Calculated properties

With PBE, we obtain for cubic chromium gallium sulfide (Cr4GaS8) (#216) (remark: doubtful) a near-Fermi-level density of states (DOS, window half-width ≈ 0.4 eV) of 0.300 states/eV per atom and a spin polarization near the Fermi level of 91.01 %.

With PW91, we obtain for a sheet of MnGa2S4 (+2.25% biaxial strain in its plane) a near-Fermi-level density of states (DOS, window half-width ≈ 0.2 eV) of 0.272 states/eV per atom, a spin polarization near the Fermi level of 17.64 % and a highest spin magnetic moment among all atomic sites of 3.944 Bohr magnetons.

With rev-vdW-DF2, we obtain for tetragonal gold bromide (AuBr) (#138) (-0.8% (001) biaxial strain) a calculated bandgap of 1.11 eV.

Calculations on fluorite-type SrCl2 (Fm-3m) with PBE yield a volume of 29.1 Å³ per atom. In the lab, SrCl2 (Fm-3m) shows a volume of 28.30 Å³/atom (diffraction).